Calculated properties

According to GGA-PBEsol, hexagonal AsCd3P in P-6m2 has a volume of 25.1 Å³ per atom.

At the SevenNet-0 (machine-learned potential) level, cubic cesium lead chloride (under biaxial strain of +1.6% in the (001) plane) shows a volume of 38.7 Å³ per atom. Measurements on unstrained CsPbCl3 (Pm-3m) find a volume of 35.22 Å³/atom (diffraction).

According to PBE+U, triclinic CoO9Se3Sr2 in P-1 has a volume of 15.9 Å³ per atom.

According to PET-OMAD-S (machine-learned potential), Ga3AlN4 in Pm (at 4 GPa) has a volume of 10.9 Å³ per atom.

According to GGA-PBE, tetragonal C2SiSn in P-4m2 has a volume of 13.2 Å³ per atom.

At the PBE+U level, trigonal HgSe3Te3Zn5 in P3m1 shows a volume of 27.1 Å³ per atom.

At the GGA-PBE level, alpha-tin in Fd-3m shows a volume of 36.8 Å³ per atom. Measurements on Sn (Fd-3m) find a volume of 34.19 Å³/atom (diffraction).

According to r²SCAN, cubic AsTe in Fm-3m has a volume of 25.7 Å³ per atom.

According to GGA-PBE, CoAgZn2 in P4/mmm (-0.5% biaxial strain in the (001) plane) has a volume of 14.0 Å³ per atom.

According to PET-OMAD-S (machine-learned potential), KHgSb in P63/mmc (-3% uniaxial strain along [1-100]) has a volume of 33.3 Å³ per atom.

At the GGA-PBEsol level, rhombohedral Cs2FI in R-3m (pressure: 1.5 GPa) shows a volume of 35.0 Å³ per atom.

At the LDA level, hexagonal FPW in P-6m2 shows a volume of 14.1 Å³ per atom.

According to rigid-ion Morse (force field), Li2Sn2O5 in Ccc2 has a volume of 15.7 Å³ per atom.

According to GGA-PBE, cubic PtSiTa in F-43m (pressure: 16 GPa) has a volume of 16.8 Å³ per atom.

According to SCAN, hexagonal WP (tungsten phosphide) in P-6m2 has a volume of 14.3 Å³ per atom. In the lab, WP (Pnma) shows a volume of 14.39 Å³/atom (diffraction).

At the PBE+D3 level, monoclinic BaF8Sr3 in C2/m shows a volume of 17.7 Å³ per atom.

At the GGA-PBE level, 18R-zinc sulphide in R3m shows a volume of 20.2 Å³ per atom. In the lab, ZnS (8-layer polytype, P63mc) shows a volume of 19.71 Å³/atom (diffraction).

According to MACE-MPA-0 (machine-learned potential), B2 MgAg in Pm-3m (at 4 GPa) has a volume of 17.4 Å³ per atom. As measured, MgAg (Pm-3m) at ambient pressure has a volume of 18.16 Å³/atom (diffraction).

According to PBE+D4, C15 Al2Ca has a volume of 20.9 Å³ per atom. Experimentally, it has a volume of 21.49 Å³/atom (diffraction).

According to GGA-PBEsol, monoclinic As2GeOSi in Cc has a volume of 20.4 Å³ per atom.

At the GGA-PBE level, tetragonal GeSeSnTe in P4mm shows a volume of 28.6 Å³ per atom.

According to SevenNet-l3i5 (machine-learned potential), trigonal MgPb2S2Se in P-3m1 (under biaxial strain of +3% in the (0001) plane) has a volume of 25.6 Å³ per atom.

At the MEAM (force field) level, tetragonal Co3FeMnNi3 in P-4m2 shows a volume of 11.3 Å³ per atom.

At the MACE-MPA-0 (machine-learned potential) level, monoclinic N3NbTiV in C2/m shows a volume of 9.7 Å³ per atom.

At the SevenNet-0 (machine-learned potential) level, beta-CuPd (under biaxial strain of +2% in the (001) plane) shows a volume of 13.8 Å³ per atom. In experiments on unstrained CuPd (Pm-3m), the volume is 13.34 Å³/atom (diffraction).

According to r²SCAN+rVV10, 4H-germanium has a volume of 22.6 Å³ per atom. When Ge (Fd-3m) is measured, the volume is 22.64 Å³/atom (298 K, diffraction).

At the SevenNet-0 (machine-learned potential) level, monoclinic Ge3Ni3RuSi in Pm (under biaxial strain of +1.2% in the (001) plane) (remark: doubtful: it relaxed to a cell whose proportions differ from the given one's by over 8%) shows a volume of 13.7 Å³ per atom.

At the r²SCAN level, monoclinic Pb5S4Se in C2/m (under biaxial strain of +1.5% in the (001) plane) shows a volume of 27.7 Å³ per atom.

According to GGA-PBE, trigonal Ga2NP in P3m1 has a volume of 16.1 Å³ per atom.

At the GGA-PBE level, Mg4As2O9 in P-3c1 (P-3c1 order with 50% unlike pairs) shows a volume of 10.2 Å³ per atom.

At the PET-OMat-S (machine-learned potential) level, rhombohedral Cu3Ni3Sn2 in R3m (pressure: 10 GPa) shows a volume of 12.8 Å³ per atom.

According to LDA, trigonal Ag3BrI5Li3 in P3m1 has a volume of 24.9 Å³ per atom.